{"formula": "CaH4HgO4", "case": "sheet", "xc": "DFT (PBE)", "height difference Δz between the highest and lowest atoms [Å]": 4.209, "cell length a [Å]": 3.674, "cell length b [Å]": 6.304, "mean bond length between the Hg site and its 6 nearest neighbours [Å]": 2.439}
{"formula": "Sr2TiNbO6", "sg": "I4/m, #87", "xc": "DFT (PBEsol)", "mass per unit volume [g/cc]": 5.535, "mean nearest-neighbour (NN) spacing [Å]": 2.111, "cell length a [Å]": 5.579, "unit cell dimension c [Å]": 7.942, "mean bond length between the Nb site and its 6 nearest neighbours [Å]": 1.996}
{"formula": "In5AlPSb5", "sg": "Cm, #8", "xc": "DFT (LDA)", "ΔEf [eV per atom]": -0.09}
{"formula": "CaPbZrHfO6", "sg": "I-4, #82", "case": "at the lattice parameters of SrPbZrHfO6", "xc": "DFT (PBEsol)", "mean nearest-neighbour (NN) spacing [Å]": 2.182, "mean bond length between the Ca site and its 8 nearest neighbours [Å]": 2.668}
{"formula": "CrFeCo4Ge2", "sg": "R-3m, #166", "xc": "PET-OMat-S (machine-learned potential)", "remark": "without LO-TO splitting", "highest optical phonon frequency at Γ [1/cm]": 266}
{"formula": "TlNiO3", "sg": "R3c, #161", "xc": "DFT (PBE)", "atomic volume [Å³/atom]": 11.1, "experiment": "TlNiO3 (P21/c): volume = 10.66 Å³/atom (diffraction)"}
{"formula": "Li2O", "sg": "Fm-3m", "case": "+3.6% biaxial strain in the (001) plane, other dimensions held", "xc": "DFT (PBE)", "remark": "without LO-TO splitting", "highest optical phonon frequency at Γ [1/cm]": 525, "experiment": "unstrained Li2O (antifluorite, Fm-3m): highest zone-centre phonon = 520 cm⁻¹ (powder, Raman spectroscopy)"}
{"formula": "ordered Zr0.5Ti0.5Si", "sg": "Pmn2_1, #31", "case": "-1% uniaxial deformation along [001]", "xc": "DFT (PBEsol)", "cell length a [Å]": 3.708, "cell length b [Å]": 6.714, "unit cell dimension c [Å]": 5.089, "mass per unit volume [g/cc]": 5.117, "mean nearest-neighbour (NN) spacing [Å]": 2.521, "shortest Zr–X distance (X in the first shell) [Å]": 2.664}
{"formula": "w-BN", "sg": "P6_3mc, #186", "case": "-1% biaxial strain parallel to (11-20)", "xc": "HSE06@PBE", "calculated band gap [eV]": 6.52, "experiment": "unstrained BN (hexagonal, P63/mmc): band gap = 5.97 eV (bulk)"}
{"formula": "Nb6BC3", "sg": "Amm2", "xc": "DFT (r2SCAN)", "cell length a [Å]": 3.226, "cell length b [Å]": 8.818, "unit cell dimension c [Å]": 8.595, "mass per unit volume [g/cc]": 8.208, "mean nearest-neighbour (NN) spacing [Å]": 2.322}
{"formula": "Sn2Pb2P2IBr", "case": "sheet", "xc": "r2SCAN+D3(BJ)", "remark": "doubtful", "VBM depth below vacuum [eV]": 5.21}
{"formula": "Mg4CdO5", "sg": "I4/m", "xc": "DFT (r2SCAN)", "atomic volume [Å³/atom]": 10.2}
{"formula": "33R-SiC", "case": "+3% uniaxial deformation along [11-20]", "xc": "mBJ", "harmonic mean of the directional hole effective masses [m_e]": 0.682, "experiment": "unstrained SiC (α, P63mc): hole mass = 1 m_e (weighted average)"}
{"formula": "TaSnS4", "sg": "P-6m2, #187", "xc": "rVV10", "ΔEf [eV per atom]": -0.64}
{"formula": "BaTi2HfO6", "sg": "P4/mmm, #123", "xc": "MACE-MPA-0 (machine-learned potential)", "remark": "without LO-TO splitting", "highest optical phonon frequency at Γ [1/cm]": 777}
{"formula": "Na2HgI4", "sg": "I-4, #82", "case": "-2% biaxial strain parallel to (001)", "xc": "PET-OMat-S (machine-learned potential)", "energy difference ΔE with respect to the unstrained lattice [meV atom⁻¹]": 0.972, "average in-plane stress (tensile positive) [GPa]": -0.173}
{"formula": "Mg2TlIn", "sg": "F-43m", "xc": "rSCAN", "remark": "doubtful", "⟨vF⟩ [10⁵ m/s]": 10.03}
{"formula": "ordered AlP0.25As0.5Sb0.25", "sg": "R3m, #160", "xc": "DFT (PBEsol)", "ΔEf [eV per atom]": -0.34}
{"formula": "Ge2SSe", "case": "sheet, +2% uniaxial strain in its plane, at right angles to a shortest lattice vector", "xc": "DFT (LDA)", "VBM depth below vacuum [eV]": 4.50}
{"formula": "ordered RuCl0.5Br2.5", "sg": "Amm2, #38", "case": "-0.5% uniaxial deformation along [100]", "xc": "PBE+D3(BJ)", "atomic volume [Å³/atom]": 25.3}
{"formula": "ordered PbS0.5Se0.5", "sg": "P4/mmm, #123", "xc": "DFT (PBEsol)", "atomic volume [Å³/atom]": 27.1}
{"formula": "Si-II", "xc": "DFT (PBEsol)", "mass per unit volume [g/cc]": 3.104, "mean nearest-neighbour (NN) spacing [Å]": 2.480, "cell length a [Å]": 4.782, "unit cell dimension c [Å]": 2.627, "minimum nearest-neighbour distance for Si [Å]": 2.480, "experiment": "Si (Fd-3m): density = 2.35 g/cm³ (298 K)"}
{"formula": "ordered Sn0.25Si0.75O2", "sg": "Fmm2, #42", "xc": "SevenNet-0 (machine-learned potential)", "lowest ω_opt(Γ) (< 0 if imaginary) [1/cm]": -129.2}
{"formula": "In2Te5", "sg": "I4/m", "xc": "RPBE", "incompressibility [GPa]": 7}
{"formula": "ordered CuAlS0.5Se1.5", "sg": "C2, #5", "xc": "DFT (LDA)", "ΔEf [eV per atom]": -0.72}
{"formula": "CrBC", "sg": "P-6m2, #187", "xc": "PET-OMat-S (machine-learned potential)", "ΔEf [eV per atom]": 0.18}
{"formula": "Hf2ZrS4Se2", "case": "sheet, +1.6% uniaxial strain along the shortest lattice vector", "xc": "PET-OMat-S (machine-learned potential)", "energy difference ΔE with respect to the unstrained lattice [meV atom⁻¹]": 2.081, "in-plane uniaxial stress (+ tensile, − compressive) [N/m]": 1.046}
{"formula": "Ba2InNbO6", "sg": "P4/mmm, #123", "xc": "PET-OMat-S (machine-learned potential)", "elastic constant C44 [GPa]": 69.79}
{"formula": "LiPbP", "sg": "P42/mmc", "xc": "DFT (PBEsol)", "near-Fermi-level density of states (DOS, window half-width ≈ 0.2 eV) [states/eV per atom]": 0.201, "G_VRH [GPa]": 8.54, "E_VRH [GPa]": 23.88, "elastic constant C11 [GPa]": 70.05, "elastic constant C12 [GPa]": 26.06, "elastic constant C13 [GPa]": 28.69}
{"formula": "NaAs", "sg": "P4/mmm, #123", "xc": "PET-OMat-S (machine-learned potential)", "incompressibility [GPa]": 46}
{"formula": "SiGe5", "sg": "P2_1, #4", "xc": "PET-MAD-S 1.6 (machine-learned potential)", "θD^el [K]": 351.3}
{"formula": "Cu2InScO4", "sg": "P-3m1, #164", "xc": "DFT (r2SCAN)", "electron band mass [m_e]": 0.52}